Simulation summary

PtCu2Al2 (space group R3m) by SevenNet-l3i5 (machine-learned potential) -> elastic constant C44 48.75 GPa, Poisson's ratio (Hill average) 0.354, longitudinal speed of sound in a polycrystal 4.909 km/s, transverse speed of sound in a polycrystal 2.336 km/s, elastic Debye temperature 323.9 K
ordered Ga0.2Al0.8P (space group No. 119), -1% biaxial strain in the (001) plane by PET-MAD-S 1.6 (machine-learned potential) -> energy relative to the unstrained cell 1.641 meV/atom, mean in-plane stress, positive in tension -1.301 GPa
HfAl (space group P-6m2) by DFT-PBEsol -> lattice constant a 3.017 Å, lattice constant c 4.825 Å, density 8.972 g/cm³, mean distance to the nearest neighbour 2.975 Å [lab value: HfAl (Cmcm): density 9.042 g/cm³ (X-ray)]
zinc-blende AlP (space group F-43m), +1.5% biaxial strain in the (001) plane by DFT-PBE -> density 2.272 g/cm³, mean distance to the nearest neighbour 2.397 Å, shortest distance from Al to its first shell of neighbours 2.397 Å, longest distance from Al to its first shell of neighbours 2.397 Å, strain normal to the (001) plane -1.483 % [lab value: unstrained AlP (cubic, F-43m): density 2.4 g/cm³ (300 K)]
LuGa2AlO6 (space group No. 8), -3% biaxial strain in the (001) plane by DFT-PBE -> volume 11.2 Å³ per atom
CsCr2P2 (space group No. 139) by PET-OMat-S (machine-learned potential) -> volume 23.9 Å³ per atom
Pb2HfSnO6 (space group I4/m) by DFT-PBEsol -> volume 13.5 Å³ per atom
HfSSe, 2D form by DFT-PBEsol -> electron affinity 5.09 eV
CoNiGeSi (space group P21/m), +1.5% uniaxial strain along [001] by DFT-PBE -> lattice constant a 5.241 Å, lattice constant b 3.267 Å, lattice constant c 6.012 Å, density 7.045 g/cm³, mean distance to the nearest neighbour 2.310 Å, shortest distance from Si to its first shell of neighbours 2.263 Å
CsCl-type ruthenium monosilicide (space group No. 221), +2.4% shear strain between [001] and [110] by DFT-r2SCAN (remark: doubtful) -> density of states within about 0.2 eV of the Fermi level 0.102 states/eV per atom
SnMgO2 (space group P21/m), -1.5% biaxial strain in the (001) plane, other dimensions held by PBE+D3(BJ) -> mean electron effective mass 0.61 electron masses
GeSi2 (space group C2/m), +3% biaxial strain in the (001) plane, other dimensions held by DFT-HSE06 -> calculated smallest direct gap 1.715 eV
copper(I) sulfide (space group No. 224) by DFT-r2SCAN -> volume 19.7 Å³ per atom [lab value: Cu2S (P43212): volume 15.02 Å³/atom (diffraction)]
Fe3Pt4Ni5 (space group No. 47), -1.2% uniaxial strain along [001] by DFT-r2SCAN -> net magnetic moment 1.29 μB per atom
Al2NP (space group P3m1) by DFT-PBEsol -> formation energy -0.71 eV per atom
GaInO3 (space group No. 148), on the lattice of ScInO3 by PBEsol0 -> calculated band gap 3.16 eV [lab value: unstrained GaInO3 (β-Ga2O3 type, C2/m): band gap 3.3 eV (approximate)]
ZrSi4C3Ge2 (space group P3m1) by DFT-PBE -> calculated band gap 0.00 eV
ordered PtGe0.5Si0.5 (space group No. 31), +1% biaxial strain in the (010) plane, other dimensions held by vdW-DF -> density of states within about 0.2 eV of the Fermi level 0.240 states/eV per atom
InScO3 (space group No. 10) by DFT-PBE -> mean electron effective mass 0.25 electron masses
HfTiBN (space group No. 160), -1% biaxial strain in the (0001) plane by DFT-PBE -> strain normal to the (0001) plane 0.670 %
LaSc2S4Br (space group No. 123), +3% shear strain between [001] and [100] by DFT-PBEsol -> calculated band gap 0.68 eV
zinc-blende aluminum arsenide (space group No. 216) by rSCAN -> calculated smallest direct gap 2.582 eV [lab value: smallest direct gap 3.02 eV]
tetragonal Ba122 (space group No. 139), +0.8% uniaxial strain along [001] by r2SCAN+SOC -> density of states within about 0.2 eV of the Fermi level 0.601 states/eV per atom
Cs2PbSnBr6 (space group P4/mmm), +1.2% uniaxial strain along [100] by CHGNet 0.3.0 (machine-learned potential) -> energy relative to the unstrained cell 0.293 meV/atom, uniaxial stress, positive in tension 0.195 GPa
Pb3SnTi2O9 (space group No. 99) by SevenNet-l3i5 (machine-learned potential) -> elastic constant C44 4.33 GPa
TiMoTe4 (space group No. 187), -1.2% biaxial strain in the (0001) plane by rVV10 -> lattice constant a 3.654 Å, lattice constant c 14.10 Å, density 6.663 g/cm³, mean distance to the nearest neighbour 2.786 Å, shortest distance from Te to its first shell of neighbours 2.779 Å, longest distance from Te to its first shell of neighbours 2.794 Å
PbSnO2S (space group No. 123) by DFT-r2SCAN (remark: doubtful) -> density of states within about 0.2 eV of the Fermi level 0.023 states/eV per atom
SnGe7 (space group Cm), at 0.5 GPa by DFT-PBE -> volume 25.2 Å³ per atom
ordered Mg0.5Hg0.5Se (space group No. 166) by DFT-PBEsol -> density 7.259 g/cm³, mean distance to the nearest neighbour 2.773 Å, lattice constant a 3.967 Å, lattice constant c 19.28 Å, mean distance from the Hg site to its 6 nearest neighbours 2.849 Å
ordered Ge0.375Si0.625 (space group No. 8) by DFT-PBEsol -> lattice constant a 12.93 Å, lattice constant b 3.905 Å, lattice constant c 6.748 Å, density 3.547 g/cm³, mean distance to the nearest neighbour 2.372 Å, β of the conventional cell 100.1 °
ordered Zr0.5Ti0.5Si (space group No. 31) by PW91 -> density of states within about 0.2 eV of the Fermi level 0.301 states/eV per atom
EuZnSiSe4 (space group No. 40), +1% biaxial strain in the (010) plane by DFT (LDA) -> longest distance from Si to its first shell of neighbours 2.313 Å, strain normal to the (010) plane -0.516 %